Calculated properties

1. monoclinic CaSi2O5: PBE+D3 polycrystalline shear modulus G 68.7 GPa, aggregate Young's modulus 181 GPa, effective isotropic Poisson ratio 0.320, elastic tensor component C11 256 GPa, elastic tensor component C12 85.8 GPa, elastic tensor component C13 88.7 GPa
2. Ba2BiInSe5 (barium bismuth indium selenide) (No. 36): r²SCAN0 length of lattice vector a 4.320 Å, b-axis lattice constant 19.252 Å, cell parameter along the c axis 13.325 Å; vs expt.: a = 4.328, b = 19.117, c = 13.181 Å (293 K, diffraction, on the paper's own axes)
3. β-germanium disulphide: RPBE (remark: it relaxed far from the starting structure) length of lattice vector a 7.005 Å, b-axis lattice constant 17.019 Å, cell parameter along the c axis 14.900 Å, interaxial angle β 90.78 deg; vs expt.: a = 6.695, b = 16.037, c = 11.423 Å (monoclinic layered, single crystal, 300 K, single-crystal X-ray diffraction, on the paper's own axes)
4. CrB-type PrNi: r²SCAN+D3 length of lattice vector a 3.823 Å, b-axis lattice constant 10.566 Å, cell parameter along the c axis 4.312 Å; vs expt.: a = 3.831, b = 10.543, c = 4.369 Å (diffraction, on the paper's own axes)
5. alpha-yttrium: HSEsol bulk modulus B0 43 GPa; vs expt.: bulk modulus 41.2 GPa (298 K)
6. Ni3S4 (Fd-3m): MS2 atomic volume 15.2 Å3/atom; vs expt.: volume 15.10 Å³/atom (diffraction)
7. iron(II) metasilicate (FeSiO3) (No. 61): GGA-PBE spin magnetic moment of Fe 3.26 μ_B
8. CuCd(SeO3)2 (P21/c): BLYP (remark: it relaxed far from the starting structure) spin magnetic moment of Cu 0.58 μ_B